1T-niobium diselenide | PBE+D3(BJ) | mean atomic volume 20.7 Å3/atom [experiment: NbSe2 (P-6m2): volume 21.56 Å³/atom (diffraction)]
Co₄Hf₄Si₇ (cobalt hafnium silicide) (I4/mmm, no. 139) | r2SCAN | mean atomic volume 13.6 Å3/atom
BiSb₃Se₆ (R3m, no. 160), (0001)-plane biaxial strain: -3% | LDA | mean atomic volume 25.2 Å3/atom
ordered InSe₀.₅S₀.₅ (P6̄m2, no. 187) | PET-OMat-S+D3(BJ) (machine-learned potential) | mean atomic volume 27.9 Å3/atom
2H-Si₀.₅Ge₀.₅ | PET-MAD-S 1.6 (machine-learned potential) | mean atomic volume 21.4 Å3/atom
Ag₃CuCl₂Br₂ (R3̄m, no. 166), at a pressure of 2 GPa | PBE | mean atomic volume 21.1 Å3/atom
K₆ZnS₄ (potassium zinc sulfide) (P6₃mc, no. 186) | PBEsol | mean atomic volume 27.8 Å3/atom
Al₂Cu intermetallic (P4/mmm, no. 123) | EAM (force field) | mean atomic volume 15.2 Å3/atom [experiment: Al2Cu (I4/mcm): volume 14.96 Å³/atom (diffraction)]
HfSiO4 (P63mc) | MACE-MPA-0+D3(BJ) (machine-learned potential) | mean atomic volume 23.3 Å3/atom [experiment: HfSiO4 (I41/amd): volume 10.73 Å³/atom (diffraction)]
ordered Ga₀.₅Al₀.₅P₀.₅Sb₀.₅ (Pmm2, no. 25), (010)-plane biaxial strain: -1% | PBEsol | mean atomic volume 23.9 Å3/atom
SrMgO₂ (strontium magnesium oxide) (Pnma, no. 62) | PBEsol | mean atomic volume 13.1 Å3/atom
MnNiF₄ (manganese nickel fluoride) (Cmmm, no. 65), (100)-plane biaxial strain: +2.25% | PBEsol | mean atomic volume 12.1 Å3/atom
ordered In₀.₅Al₀.₅Sb (P4̄m2, no. 115), uniaxial strain ε = -0.5% along [100] | PET-MAD-S 1.6 (machine-learned potential) | mean atomic volume 32.1 Å3/atom
ordered CdSe₀.₅Te₀.₅ (P3m1, no. 156) | Stillinger-Weber (force field) | mean atomic volume 30.7 Å3/atom
Ba3Ti2SnO9 (Cmmm), -2% biaxial strain in the (001) plane | rigid-ion Morse (force field) | mean atomic volume 13.0 Å3/atom
ordered CuAl₀.₅Ga₀.₅O₂ (P3̄m1, no. 164) | SevenNet-l3i5+D3(BJ) (machine-learned potential) | mean atomic volume 10.5 Å3/atom
ordered Zr₀.₂₅Ti₀.₇₅S₂ (C222, no. 21), (001)-plane biaxial strain: -1.5% | PBE | mean atomic volume 20.9 Å3/atom
Ir3Pt (Cmmm), +1.6% uniaxial strain along [100] | PET-OMAD-S (machine-learned potential) | mean atomic volume 14.4 Å3/atom
Sc₃CoBC₃ (Cm, no. 8), uniaxial strain ε = +1.5% along [100] | PBE | mean atomic volume 11.7 Å3/atom
AlB2-type titanium diboride (P6/mmm, no. 191) | LDA | mean atomic volume 8.2 Å3/atom [experiment: volume 8.55 Å³/atom (diffraction)]
delafossite CuRhO₂ (R3̄m, no. 166) | PBE | mean atomic volume 12.1 Å3/atom [experiment: volume 11.71 Å³/atom (diffraction)]
AgIn (P4/mmm), +2.4% biaxial strain in the (001) plane | PET-OMat-S (machine-learned potential) | mean atomic volume 21.6 Å3/atom
h-MgO (P63/mmc) | rigid-ion Morse (force field) | mean atomic volume 11.3 Å3/atom [experiment: MgO (Fm-3m): volume 9.31 Å³/atom (296 K, diffraction)]
antifluorite sodium selenide, (110)-plane biaxial strain: +1% | PET-OMat-S (machine-learned potential) | mean atomic volume 27.2 Å3/atom [experiment: unstrained Na2Se (Fm-3m): volume 26.31 Å³/atom (diffraction)]